r2SCAN meta-GGA predicts that the (111) surface of Fe2Co [P4/mmm] has a surface energy of 2.86 J/m2.

r2SCAN meta-GGA gives tetragonal Ti₃CoNi₂Pt₆ [No. 123] a density of 14.80 g/cm³, an energy above competing phases of -1 meV/atom, a cohesive energy of 5.98 eV/atom and a states at Fermi level of 0.15 per eV per atom.

G0W0@r²SCAN (with r²SCAN's spin-orbit coupling added) predicts that La2IrTa3O12 [P21] has a computed least direct gap by G0W0 with spin-orbit coupling of 3.18 eV and a computed excess of the least direct gap over the band gap by G0W0 with spin-orbit coupling of 0.16 eV.

r²SCAN+U gives Ba4Ni3V(P2O7)4 [P1] a computed band gap of 1.20 eV.

r²SCAN+rVV10 gives orthorhombic ReHg₇P₁₆ [No. 38] a formation energy of 0.18 eV/atom.

r2SCAN meta-GGA gives tetragonal Zr₂TiGeO₈ [No. 121] a magnetic moment of 0.00 μB/atom.

r²SCAN+rVV10 gives rhombohedral Rb₂Ba₃Ag₁₈ [No. 166] a mean surface energy of the equilibrium shape of 0.34 J/m², a share of the equilibrium shape on its main form of face of 69 %, a flatness of the equilibrium shape of 4.09, an elongation of the equilibrium shape of 1, a sphericity of the equilibrium shape of 0.66 and a formation energy of a 5 nm particle of 0.019 eV per atom.

r2SCAN meta-GGA gives trigonal OsPd₁₁Au₄Sn₁₆ [No. 164] a formation energy of -0.35 eV/atom.

r²SCAN+rVV10 predicts that monoclinic Rb₂GdYO₄ [No. 10] has a shear modulus of 52 GPa and a Young's modulus of 130 GPa.

HSE06 hybrid DFT predicts that V2O5 [P42/m] has a computed least direct gap of 2.81 eV. In experiments on V2O5 (Pmmn), the smallest direct gap is 2.3 eV (powder, diffuse reflectance).

derived from HSE06, and from the study of doping limits (r²SCAN+rVV10, against HSE06's band edges) predicts that monoclinic KMg₂Al₂SbTe₄ [No. 5] has a span between the two doping limits of 0.72 eV.

r2SCAN meta-GGA predicts that Li4Pt21Cu14 [C2/m] has a density of 15.55 g/cm³, an energy above competing phases of 31 meV/atom, a cohesive energy of 4.88 eV/atom and a states at Fermi level of 0.45 per eV per atom.

r2SCAN meta-GGA predicts that orthorhombic Si₇C₃O₂N₄ [No. 36] has a bulk modulus of 154 GPa.

HSE06 hybrid DFT gives GdAl23GeSi5O48 [Pm] a computed band gap of 6.11 eV.

r²SCAN+rVV10 gives triclinic Mg₈Hg₃TcTe₁₂ [No. 1] a largest atomic moment of 3.49 μB, a magnetisation of 0.00 T and a lead of parallel spins over the best other order of -3 meV per magnetic atom.

r2SCAN meta-GGA predicts that cubic SnSi₂N₄ [No. 227] has a formation energy of -0.63 eV/atom.

r2SCAN meta-GGA gives monoclinic BaSc₆Te₈ [No. 10] a volume of 30.2 Å³/atom.

r2SCAN meta-GGA predicts that CsPtGa4Si2 [P4/mmm] has a density of 6.00 g/cm³, an energy above competing phases of 118 meV/atom, a cohesive energy of 3.60 eV/atom and a states at Fermi level of 0.29 per eV per atom.

r²SCAN+rVV10 gives monoclinic K₃SiPo₃ [No. 15] a volume of 38.3 Å³/atom.

r²SCAN+U predicts that CaNiSi₂O₆ clinopyroxene (010) has a surface energy of 1.08 J/m2.

r²SCAN+rVV10 predicts that orthorhombic Cs₂Te₂ [No. 64] has a density of 4.73 g/cm³, an energy above competing phases of 35 meV/atom and a cohesive energy of 2.71 eV/atom.

HSE06 hybrid DFT gives monoclinic Sn₄TeS₃ [No. 6] a computed least direct gap of 1.11 eV and a computed band gap with spin-orbit coupling of 0.70 eV.

r²SCAN+rVV10 predicts that trigonal HgSn₂Ge₁₂As₂ [No. 164] has a bulk modulus of 57 GPa.

G0W0 with spin-orbit coupling gives trigonal Li₂Ca₂Sn₂Te₅ [No. 164] a computed band gap of 1.16 eV.